Calculated properties

compound & symmetry & system & experimental value & method & calculated energy band gap [eV] \\
\hline
Cd2Zn2S3Se & P3m1, trigonal & +3.6% uniaxial strain parallel to [1-100] & - & GW (G0W0 from PBE) & 1.50 \\
In8SeS7 & P3m1 & at 0.5 GPa & - & PBE0@PBE & 2.09 \\
InBP2 & P-4m2 & - & - & r2SCAN+rVV10 & 0.42 \\
Ba2PbTiO6 & Pmm2, orthorhombic & -3.6% uniaxial strain parallel to [100] & - & revTPSS & 0.52 \\
MgZn3O4 & P3m1, trigonal & - & Mg0.25Zn0.75O (alloy, wurtzite, P63mc): band gap 3.8 eV (film, 300 K, optical absorption) & DFT-r2SCAN & 1.67 \\
TiSiO4 & Cmmm, orthorhombic & under biaxial strain of +0.5% in the (010) plane & - & AM05 & 1.09 \\
Mg3Zn5O8 & Amm2 & - & - & vdW-DF2 & 1.76 \\
Cd2Nb2O7 & Fd-3m, cubic & - & - & DFT (LDA) & 1.81 \\